First-principles data

Zn2PbO4 (Fd-3m) by AM05 (remark: without LO-TO splitting) -> highest-frequency Γ mode without LO–TO splitting 593 cm⁻¹
Bi6O8S (#148) by r²SCAN -> cell volume per atom 18.7 A^3/atom
HfPt2Ge3 (Pm) by r²SCAN -> mean density of states in a window of roughly ±0.2 eV centred on EF 0.518 states/eV per atom, intraband plasma frequency ωp (isotropic average) 3.530 eV, bulk resistivity × MFP, directional mean 18.83 10⁻¹⁶ Ω m²
RbNaTeCl6 (P312), -2.4% uniaxial strain along [1-100] by r²SCAN -> strain-induced change in total energy 0.551 meV atom⁻¹, axial stress under uniaxial loading (tensile positive) -0.218 GPa
Li6NO5I (#216) by LDA -> E_f -1.65 eV atom⁻¹
CN (Pnnm), -3% biaxial strain in the (010) plane by PBEsol (remark: without LO-TO splitting) -> highest-frequency Γ mode without LO–TO splitting 1426 cm⁻¹ [experiment: unstrained CN (Pbca): highest zone-centre phonon 2340 cm⁻¹ (20 K, Raman spectroscopy)]
ordered Sn0.25Ge0.75S2 (#81) by PET-MAD-S 1.6 (machine-learned potential) -> single-crystal elastic constant C44 24.42 GPa, Poisson's ratio from the Hill-averaged bulk and shear moduli 0.238, aggregate compressional wave velocity VP 3.617 km/s, transverse sound velocity vt of the polycrystalline aggregate 2.122 km/s, Debye temperature derived from elastic moduli 238.5 K
CuC2NH2Br (P-1), +1.2% biaxial strain in the (010) plane by rVV10 -> cell volume per atom 13.7 A^3/atom [experiment: unstrained CuC2NH2Br (P-1): volume 13.89 Å³/atom (120 K, diffraction)]
LaCuSi (P63/mmc), -3% uniaxial strain along [11-20] by r2SCAN+SOC -> calculated Eg 0.00 eV
V4Ni (#12), biaxial ε∥ = -3%, (001) plane by r2SCAN+rVV10 -> cell volume per atom 12.3 A^3/atom
WSTe (#160), at 1.5 gigapascals by rev-vdW-DF2 -> calculated Eg 0.53 eV
PdAu2Zn2 (#166), biaxial ε∥ = -1%, (0001) plane by r²SCAN -> mean density of states in a window of roughly ±0.2 eV centred on EF 0.208 states/eV per atom, strain-induced change in total energy 2.297 meV atom⁻¹, mean biaxial stress (tension positive) -2.403 GPa
ZnSiSe3 (#148) by SevenNet-l3i5 (machine-learned potential) -> cell volume per atom 24.0 A^3/atom
NaGeAs (#156) by PBEsol+D3 (remark: doubtful: the gap is so narrow that the bands may be inverted) -> mh* (harmonic average over directions) 0.372 m0
PbB2SnO6 (R-3), +3% uniaxial strain along [0001] by r²SCAN -> lowest optical phonon frequency at Γ (imaginary shown as negative) 80.19 cm⁻¹, average high-frequency dielectric constant 3.679, orientationally averaged refractive index in the long-wavelength limit 1.918, optical anisotropy Δn (ne − no) -0.065
In2Al3GaP4Sb2 (#8) by PBEsol -> K0 64 GPa
SiS2 (#137) by HSE06+BSE -> refractive index n at 589 nm with electron-hole interaction 2.449
CsY2TlSe4 (#187) by TPSS -> cell volume per atom 30.9 A^3/atom
CdZr2Al (P4/mmm) by PBEsol -> cell volume per atom 19.6 A^3/atom
MoW2Mn6Pt3 (#12) by PBEsol+DMFT -> calculated Eg 0.00 eV
SrLaLiSSe2 (Cmcm) by HSE06 -> E_f -2.06 eV atom⁻¹
ordered SrZn1.5Cd0.5O3 (#5) by HSE06 -> average Sr-site bond length (8 nearest neighbors) 2.711 Å
Mo2CuAl (P4/mmm), on the lattice of Ti2CuAl by EAM (force field) (remark: doubtful: it relaxed to a cell whose proportions differ from the given one's by over 8%; without LO-TO splitting) -> highest-frequency Γ mode without LO–TO splitting 270 cm⁻¹
AgCuAl2 (Pmmm) by PET-OMAD-S (machine-learned potential) -> E_f -0.12 eV atom⁻¹
ordered Sn0.5Si0.5HfO4 (#71) by HSE06+BSE -> refractive index n at 589 nm with electron-hole interaction 2.030
InGa3BNP4 (#8) by PET-OMAD-S (machine-learned potential) -> E_f -0.22 eV atom⁻¹
Ni3PtAs8 (#148) by PBEsol -> calculated Eg 0.00 eV
ordered Cd0.2Mg0.8O (#119), applied [001]–[100] shear of +6.75% by r2SCAN+D4 -> average high-frequency dielectric constant 3.265, orientationally averaged refractive index in the long-wavelength limit 1.807
Sn2Bi2TeS4 (Cm) by LDA -> cell volume per atom 27.4 A^3/atom
Ga2Al3P5 (Cm) by HSE06 -> calculated lowest direct bandgap 2.785 eV
SrNiF6 (#148) by PBEsol+U -> lowest optical phonon frequency at Γ (imaginary shown as negative) 96.96 cm⁻¹, average high-frequency dielectric constant 2.814, orientationally averaged refractive index in the long-wavelength limit 1.677
Ba2Ag5BiSe5S (#8) by r²SCAN -> lowest optical phonon frequency at Γ (imaginary shown as negative) -34.80 cm⁻¹, average high-frequency dielectric constant 8.608, orientationally averaged refractive index in the long-wavelength limit 2.934